At the PBE level, Zr9Mo4Ni (space group P63/mmc) shows a unit-cell edge length a of 8.797 angstrom and a c-axis length of 8.454 angstrom.
According to rev-vdW-DF2, Cl5 O4 Re2 (space group P1, No. 1) (under biaxial strain of +1.5% in the (001) plane) (remark: doubtful) has a hole effective mass (harmonic mean over directions) of 6.173 mₑ.
According to r²SCAN, Hg1 Te2 Zn1 (space group P3m1, No. 156) (at the lattice parameters of CdZnTe$_2$) has a calculated band gap of 0.23 eV.
According to r²SCAN, In5AlN6 (space group Pmm2) (remark: without LO-TO splitting) has a highest phonon wavenumber at q = 0 (without LO–TO splitting) of 675 cm^-1.
According to PBE, O1 S1 Ta1 (space group Cmmm, No. 65) (P = 2 GPa) has a maximum first-shell bond length around tantalum of 2.096 angstrom and a ΔV/V$_0$ of -1.137 %.
At the LDA level, K2SnCl6 (space group Fm-3m) shows a ΔH$_f$ of -1.67 eV atom⁻¹. In the lab, it shows a formation enthalpy of -1477 kJ/mol (298 K).
According to AM05+SOC, Ge2 Hf1 (space group Cmcm, No. 63) (under biaxial strain of +1% in the (001) plane) has a density of states within about 0.2 eV of the Fermi energy of 0.282 states/eV per atom.
According to PBEsol, Mg2 O3 Zn1 (space group I4/mmm, No. 139) (uniaxial strain ∥ [100]: -1.6%) has a c-axis length of 12.75 angstrom, a ρ of 4.769 g/cm³, an average nearest-neighbor distance ⟨d$_{NN}$⟩ of 2.104 angstrom, a shortest bond length from O to its first coordination sphere of 2.104 angstrom, a maximum first-shell bond length around oxygen of 2.145 angstrom and an average strain perpendicular to the loading direction of 0.374 %.
At the PET-OMAD-S (machine-learned potential) level, C5 Ta3 W2 (space group I4/mmm, No. 139) (under biaxial strain of -0.8% in the (001) plane) shows a strain energy of 3.157 meV/atom and a mean biaxial stress (tension positive) of -6.036 GPa.
According to r²SCAN, a nanosheet of Br1 O1 Ti1 has a density of states within about 0.2 eV of the Fermi energy of 0.572 states/eV per atom.
At the r²SCAN level, a nanosheet of Cl1 O1 V1 (biaxial strain ε$_∥$ = +2%) shows a max. atomic spin moment m$_s$ of 1.882 Bohr magnetons, a strain energy of 7.234 meV/atom and an average in-plane stress (tensile positive) of 2.932 N/m.
According to optB88-vdW, AlN (space group F-43m) has a G$_{VRH}$ of 126.2 GPa, a Young's modulus (Voigt–Reuss–Hill average) of 310.7 GPa, an elastic stiffness c11 of 285.5 GPa, an elastic stiffness c12 of 145.7 GPa and an elastic stiffness c44 of 187.3 GPa. Experimentally, AlN (P63mc) has a shear modulus of 135 GPa (isotropic average of measured elastic constants). Experimentally, AlN (hexagonal, P63mc) has a Young's modulus of 350 GPa (ceramic).
At the PBE level, Mn3 N1 Sn1 (space group R$\bar{3}$m, No. 166) (P = 8 GPa) shows a total magnetic moment per atom of 0.00 μB/atom. Experiment gives Mn3 N1 Sn1 (perovskite, Pm-3m) at ambient pressure a saturation moment per atom of 0.396 μB (ferromagnetic, per Mn atom).
According to PBE, Co12 Mn5 Y2 (space group R$\bar{3}$m, No. 166) has a calculated band gap on the k-point mesh, which may exceed the true gap (0 if below 0.1 eV) of 0.00 eV.
According to PET-MAD-S 1.6 (machine-learned potential), Al4 As1 Sb3 (space group P$\bar{4}$3m, No. 215) has a lowest zone-center optical phonon frequency (negative if imaginary) of 64.72 cm^-1.
According to PBE+D3(BJ), Ga1 In1 P2 (space group P3m1, No. 156) has a calculated minimum direct energy gap of 0.649 eV. Experimentally, Ga0.5In0.5P (alloy, F-43m) has a band gap of 1.9 eV (298 K, direct, disordered, lattice-matched to GaAs, spectroscopic ellipsometry).
At the PET-OMat-S (machine-learned potential) level, Ca2MgMoO6 (space group I4/m) shows a V/N of 11.9 Å³/atom.
At the PBE level, Ba1 O9 Sr2 Ti3 (space group P$\bar{3}$m1, No. 164) (under biaxial strain of -1% in the (0001) plane) shows a V/N of 12.4 Å³/atom.
According to PBEsol, Heusler Rh2CuSn (space group Fm-3m) (+1.2% biaxial strain in the (001) plane) has a lowest zone-center optical phonon frequency (negative if imaginary) of 162.1 cm^-1.
According to PBE, AgCuAu2Sn2 (space group Cmcm) has a ΔH$_f$ of -0.09 eV atom⁻¹.
At the MACE-MPA-0 (machine-learned potential) level, CaAl2HfO6 (space group R32) (at 12 GPa) shows a V/N of 9.5 Å³/atom.
According to PBEsol, Fe1 S2 (space group Pnnm, No. 58) (at the lattice parameters of FeSe$_2$) (remark: doubtful) has a calculated minimum direct energy gap of 0.539 eV.
According to LAK, BaCaTiNbO6 (space group P4mm) (at 5 GPa) has a density of states at the Fermi energy of 0.216 states/eV per atom.
According to r²SCAN, Co3 Ge4 Ni4 (space group P3m1, No. 156) (under biaxial strain of +1% in the (11$\bar{2}$0) plane) has a density of states within about 0.4 eV of the Fermi energy of 0.820 states/eV per atom.
According to PBE, As1 Ga1 In2 Sb2 (space group P3m1, No. 156) has a G$_{VRH}$ of 22.79 GPa, a Young's modulus (Voigt–Reuss–Hill average) of 57.95 GPa, an elastic stiffness c11 of 75.02 GPa, an elastic stiffness c12 of 28.18 GPa, an elastic stiffness c13 of 22.24 GPa and an elastic stiffness c33 of 84.91 GPa.
According to PBE+U, Na1 O8 V3 (space group P2$_1$/m, No. 11) has a ΔH$_f$ of -2.35 eV atom⁻¹.
According to PBE, Ir1 O4 Sn1 (space group Cmmm, No. 65) has a V/N of 11.9 Å³/atom.
At the GFN1-xTB (tight binding) level, C1 Ge1 (space group P3m1, No. 156) (under biaxial strain of -3% in the (0001) plane) shows a hole effective mass (harmonic mean over directions) of 0.623 mₑ, a strain energy of 28.53 meV/atom and a mean biaxial stress (tension positive) of -12.90 GPa.
At the B3LYP level, cubic BaTiO3 (space group Pm-3m) shows a calculated band gap of 3.62 eV. Experimentally, it has a band gap of 3.41 eV (thermal gap from high-temperature equilibrium conductivity (above 600 C), conductivity minimum vs PO2).
According to vdW-DF-cx, As1 Mn4 Sb3 (space group P$\bar{6}$m2, No. 187) has a density of states at the Fermi energy of 0.657 states/eV per atom, a spin polarisation near the Fermi level of -8.47 % and a max. atomic spin moment m$_s$ of 3.174 Bohr magnetons.
According to PBE, Cr1 Mn3 O8 (space group C2/m, No. 12) (+1.6% strain along the [001] axis, no transverse cell relaxation) has a total magnetic moment per atom of 0.09 μB/atom.
At the PBE level, β-FeB (space group Pnma, No. 62) (under biaxial strain of +1.2% in the (100) plane) shows a density of states within about 0.2 eV of the Fermi energy of 0.832 states/eV per atom, a spin polarisation near the Fermi level of -72.99 %, a max. atomic spin moment m$_s$ of 1.208 Bohr magnetons, a strain energy of 2.955 meV/atom and a mean biaxial stress (tension positive) of 4.905 GPa. In the lab, unstrained FeB (Pnma) shows an ordered moment of 1.1 μB (for Fe, 4 K, magnetisation).